DFT-PBEsol predicts that RbScC2S6 (R-3) has a C$_{33}$ of 31.75 GPa, a C$_{44}$ of 6.22 GPa, a largest normal-mode wavenumber at the simulation cell's Brillouin-zone center of 897.1 1/cm, a ν$_{VRH}$ of 0.335, a v$_{L}$ (polycrystal) of 4.022 km/s and a transverse wave speed c$_{T}$ in a polycrystalline solid of 2.005 km/s.
DFT-PBEsol predicts that YNbO4 (P2/c) (+2.4% uniaxial strain along [100]) (remark: without LO-TO splitting) has a highest-frequency Γ mode without LO–TO splitting of 782 1/cm. In experiments on unstrained YNbO4 (M fergusonite (monoclinic), C2/c), the highest zone-centre phonon is 815 cm⁻¹ (powder, Raman-active modes only, Raman spectroscopy).
PBEsol+SOC gives TiNi$_{2}$B$_{2}$ (#139) a theoretical band gap of 0.0 eV.
MEAM (force field) gives zinc-blende AlN (+2.4% shear strain between [001] and [110]) (remark: without LO-TO splitting) a highest-frequency Γ mode without LO–TO splitting of 806 1/cm. As measured, AlN (F-43m) has a highest zone-centre phonon of 646 cm⁻¹ (film, infrared spectroscopic ellipsometry).
DFT-PBEsol gives TaHfC2 (R3m) a compression modulus of 277 GPa.
SevenNet-0 (machine-learned potential) predicts that NiPt (C2/m) has a cell volume per atom of 14 Å^3/atom.
DFT-PBEsol gives BaNbP2O8 (C2/m) an arithmetic mean of the Voigt and Reuss shear moduli of 32.36 GPa, a Hill-averaged Young's modulus of 82.20 GPa, a ν$_{VRH}$ of 0.270, a v$_{L}$ (polycrystal) of 5.051 km/s, a transverse wave speed c$_{T}$ in a polycrystalline solid of 2.835 km/s and a Θ$_{D}$ (elastic) of 385.7 K.
DFT-PBEsol predicts that ScPtCuIn (#216) (on the lattice of ScPtPdIn) (remark: without LO-TO splitting) has a highest-frequency Γ mode without LO–TO splitting of 214 1/cm.
r2SCAN+SOC predicts that ZrV$_{2}$C$_{2}$ (#166) has a DOS near E$_{F}$ (about ±0.2 eV) of 0.386 states/eV per atom.
DFT (LDA) predicts that InAl3As4 (Pmm2) has a theoretical band gap of 1.0 eV.
DFT-PBEsol predicts that CaRu$_{2}$GeAs (#107) (+0.5% biaxial strain in the (100) plane) has a softest optical mode frequency at q = 0 (negative if unstable) of 139.1 1/cm.
DFT-r2SCAN gives NaAgCdSiS2Se2 (P1) a cell volume per atom of 25 Å^3/atom.
DFT (LDA) predicts that HfSH$_{2}$ (#160) has a ΔH$_{f}$ of -1.1 eV per atom.
CAM-B3LYP predicts that Pb$_{7}$Se$_{2}$Te$_{5}$ (#12) has a theoretical E$_{g}$ (direct) of 3.304 eV.
PET-OMAD-S (machine-learned potential) gives GaAlSb$_{2}$ (#160) an arithmetic mean of the Voigt and Reuss shear moduli of 25.48 GPa, a Hill-averaged Young's modulus of 64.65 GPa, a C$_{11}$ of 87.77 GPa, a C$_{12}$ of 30.30 GPa, a C$_{13}$ of 22.25 GPa and a C$_{33}$ of 93.72 GPa.
DFT-r2SCAN gives Ba$_{4}$PIBr$_{4}$ (#8) (remark: doubtful) a reciprocal of the direction-averaged inverse hole effective mass of 3.073 m_e.
r2SCAN+D3(BJ) predicts that Ta$_{2}$O$_{5}$ (#59) (on the lattice of V2O5) has a softest optical mode frequency at q = 0 (negative if unstable) of 34.98 1/cm.
TM gives Sc$_{4}$PSe$_{3}$ (#221) (+2% biaxial strain in the (111) plane) (remark: doubtful) a DOS near E$_{F}$ (about ±0.2 eV) of 0.480 states/eV per atom.
DFT-PBEsol predicts that ScTiPt$_{2}$ (#123) (on the lattice of ScTiNi2) has a DOS near E$_{F}$ (about ±0.2 eV) of 0.986 states/eV per atom, an average Fermi velocity of 4.526 10⁵ m/s, an orientationally averaged unscreened plasma frequency of 6.691 eV, an intraband plasma frequency ω$_{p}$ (E ∥ ab) of 6.945 eV, a Drude plasma frequency for light polarized along c of 6.151 eV and a mean ρ$_{0}$ × λ over crystal directions of 5.788 10⁻¹⁶ Ω m².
r2SCAN+SOC predicts that ZrWGeSi$_{3}$ (#99) has a DOS near E$_{F}$ (about ±0.2 eV) of 0.256 states/eV per atom.
PET-MAD-S 1.6 (machine-learned potential) gives Au$_{2}$CuZn$_{4}$ (#166) a compression modulus of 97 GPa.
DFT-HSE06 gives La2BiSb2 (Immm) a DOS near E$_{F}$ (about ±0.2 eV) of 0.446 states/eV per atom.
DFT-PBEsol gives Ca$_{5}$Ga (#123) a compression modulus of 22 GPa.
PET-MAD-S 1.6 (machine-learned potential) predicts that SnC (#44) (on the lattice of GeC) has a softest optical mode frequency at q = 0 (negative if unstable) of 104.0 1/cm.
PET-OMat-S (machine-learned potential) gives MgSc$_{2}$Ag (#225) a v$_{L}$ (polycrystal) of 4.693 km/s, a transverse wave speed c$_{T}$ in a polycrystalline solid of 2.438 km/s and a Θ$_{D}$ (elastic) of 292.2 K.
r2SCAN+rVV10 predicts that SnGe$_{3}$Se$_{4}$ (#156) (remark: doubtful: it relaxed to a cell whose proportions differ from the given one's by over 8%; without LO-TO splitting) has a highest-frequency Γ mode without LO–TO splitting of 255 1/cm.
DFT-r2SCAN predicts that Y$_{2}$SnC (#166) has a cell parameter a of 3.633 Å, a c of 23.59 Å, a calculated density of 5.701 g/cm³ and an average nearest-neighbor distance of 2.701 Å.
HSE12s gives Ti$_{2}$GaC (#160) a DOS near E$_{F}$ (about ±0.2 eV) of 0.220 states/eV per atom and an average Fermi velocity of 5.956 10⁵ m/s.
DFT (LDA) gives Ga$_{5}$AlN$_{4}$As$_{2}$ (#156) (remark: doubtful: it includes the strain energy of another functional's geometry) a ΔH$_{f}$ of -0.4 eV per atom.
vdW-DF2 predicts that Ba2LuPO6 (Fm-3m) has a ΔH$_{f}$ of -3.0 eV per atom.
HSE06+D3(BJ) gives Sn$_{2}$Pt$_{2}$S$_{6}$TeSe (#8) (remark: doubtful: it includes the strain energy of another functional's geometry) an alloy formation enthalpy from the P3m1 parent compounds SnPtS$_{3}$Se and SnPtS$_{3}$Te of -0.183 meV/atom.
DFT-PBEsol predicts that InAl$_{2}$P$_{2}$Sb (#8) has a cell volume per atom of 25 Å^3/atom.